Calculated properties

1. AuGeAs2 (C2/m, monoclinic), (100)-plane biaxial strain: +3%: DFT-PBEsol density of states within about 0.2 eV of the Fermi level 0.308 states/eV per atom, mean Fermi velocity 9.072 10⁵ m/s, energy relative to the unstrained cell 18.09 meV/atom, mean in-plane stress, positive in tension 4.620 GPa
2. L10 CoPt (P4/mmm), -1.2% uniaxial strain along [110]: DFT-r2SCAN lattice constant a 2.669 Å, lattice constant c 3.741 Å, density 15.83 g/cm³, mean distance to the nearest neighbour 2.644 Å, shortest distance from Co to its first shell of neighbours 2.644 Å, longest distance from Co to its first shell of neighbours 2.671 Å; vs lab value: unstrained CoPt (P4/mmm): a = 2.691, c = 3.684 Å (diffraction); unstrained CoPt (phase not stated): density = 15.74 g/cm³ (annealed, partially ordered)
3. CsInS2 (R-3m, rhombohedral), in the TlInS2 lattice: vdW-DF2 theoretical smallest direct gap 1.423 eV
4. LaZnGa (P4/nmm, tetragonal): DFT-PBEsol formation energy -0.43 eV/atom
5. Bi12SnO20 (I23, cubic), -2.4% strain applied along the [111] axis: DFT-PBEsol lowest optical phonon at the zone centre (negative if imaginary) 46.28 cm⁻¹
6. FeIr3 (P4/mmm), +1.5% biaxial strain in the (001) plane: DFT (LDA) net magnetic moment 0.00 μB/atom
7. Cs2TeO4 (I4/mmm, tetragonal): DFT-PBEsol (remark: doubtful: it relaxed to a cell whose proportions differ from the given one's by over 8%) hole mass (harmonic mean over directions) 1.633 m_e, shear modulus (Hill average) 29.35 GPa, Young's modulus (Hill average) 71.30 GPa, elastic constant C11 148.3 GPa, elastic constant C12 25.90 GPa
8. Ti4NiGaC2 (P-6m2, hexagonal): MACE-MPA-0 (machine-learned potential) shear modulus (Hill average) 50.64 GPa, Young's modulus (Hill average) 136.0 GPa, elastic constant C11 243.5 GPa, elastic constant C12 92.59 GPa, elastic constant C13 97.03 GPa, elastic constant C33 238.1 GPa
9. Ag3AuAl4 (P4/mmm, tetragonal): DFT-PBEsol lowest optical phonon at the zone centre (negative if imaginary) 43.28 cm⁻¹
10. TaIrSi (F-43m): DFT-PBEsol bulk modulus 229 GPa
11. ordered Sc0.5In0.5N (P3m1, trigonal), P = 4 GPa: LAK volume 15.0 Å³/atom
12. V3Ta2NbC6 (P-3m1, trigonal): PET-OMAD-S (machine-learned potential) formation energy -0.56 eV/atom
13. VPd3 (Pm-3m, cubic): SCAN+rVV10 (remark: not the ground state; doubtful) net magnetic moment 0.32 μB/atom
14. BaAs2P (C2/m): HISS volume 26.8 Å³/atom
15. hcp Ni (P63/mmc): vdW-DF-C09 volume 10.5 Å³/atom; vs lab value: Ni (Fm-3m): volume = 10.94 Å³/atom (293 K, diffraction)
16. FeNi3 (I4/mmm, tetragonal), in the FePd3 lattice: SevenNet-l3i5 (machine-learned potential) lowest optical phonon at the zone centre (negative if imaginary) 41.43 cm⁻¹